## open-framework elemental silicon (Si24), -1.6% strain applied along the [010] axis
SevenNet-l3i5 (machine-learned potential) results
remark: without LO-TO splitting
highest zone-center phonon frequency: 461 cm-1
experimental value: unstrained Si (diamond cubic, Fd-3m): highest zone-centre phonon = 520 cm⁻¹ (single crystal, micro-Raman)

## HgBeZn2S2Se2 [P2], +3% shear strain between [001] and [010]
DFT-PBEsol results
calculated band gap: 1.07 eV

## HfS3 [P21/m], +4.5% uniaxial strain along [010], other dimensions held
SOGGA11-X results
calculated smallest direct gap: 3.938 eV
experimental value: HfS3 (monoclinic ZrSe3-type, P21/m): smallest direct gap = 2.3 eV (nanostructure, UV-vis-NIR absorption)

## Mo$_{2}$IrSi$_{3}$ [P4/mmm], +3% equibiaxial strain in (110)
PET-OMat-S (machine-learned potential) results
volume: 14.1 Å³/atom

## Ti$_{3}$N [P6$_{3}$22]
BEEF-vdW results
density of states within about 0.2 eV of the Fermi level: 0.624 states/eV per atom

## Ti$_{4}$AgAl$_{5}$ [P4/mmm]
DFT-r2SCAN results
volume: 16.1 Å³/atom

## HfRh$_{2}$Zn [Immm]
DFT-HSE06 results
volume: 15.1 Å³/atom

## AgSn [P2$_{1}$/m]
DFT-r2SCAN results
volume: 22.0 Å³/atom

## Ti2WIn [P4/mmm], +1% uniaxial strain along [110]
optB86b-vdW results
volume: 17.3 Å³/atom

## RbKTl$_{2}$Cl$_{4}$ [P2/m]
mBEEF results
formation energy: -1.72 eV/atom

## Sn2As2STe4 [P-3m1]
DFT (LDA) results
remark: doubtful: it includes the strain energy of another functional's geometry
formation energy: -0.16 eV/atom

## PdHgF$_{6}$ [R$\bar{3}$]
GW (G0W0@r2SCAN) results
calculated smallest direct gap: 4.006 eV